Crystal	Symmetry	Functional	Calculated energy band gap [eV]	experiment
CaRuB	P4/nmm	vdW-DF3-opt2	0.00	-
Sr₂Al₂O₅	Ima2	HSE06	4.56	-
Bi2O2(TeO3)	Aem2	HSE06+D3	3.16	band gap 3.21 eV
SbSiTe₃	R3̄	r2SCAN+D3	0.74	band gap 0.6 eV (powder, optical absorption edge)
Ruddlesden–Popper Gd₂Ti₂O₅S₂	-	HSE06	1.98	optical gap 2.1 eV
α-BiTaO₄	-	HSE06	4.44	BiTaO4 (P-1): band gap 2.77 eV (powder, UV-visible diffuse reflectance)
Sr4CaO5	I4/m	r2SCAN0	5.95	-
Li2ZnSi	P63/mmc	r2SCAN	0.00	-
Mg₂AlCr₃S₈	R3̄m	r2SCAN	2.14	-
trigonal SrGe₂	-	r2SCAN	0.00	-
HgP₄	P3̄m1	HSE06	0.74	-
Ca₃VN₃	Cmcm	DD-RSH-CAM	2.32	-
CaAg₂Se₂	P3̄m1	HSE06	1.52	-
Zr₃TiO₈	P4̄3m	DD-r2SCANH with spin-orbit coupling	5.68	-
ilmenite NaBiO₃	R3̄	HSE06	2.69	band gap 2.62 eV
CaSb2Te4	R-3m	vdW-DF3-opt2	0.32	-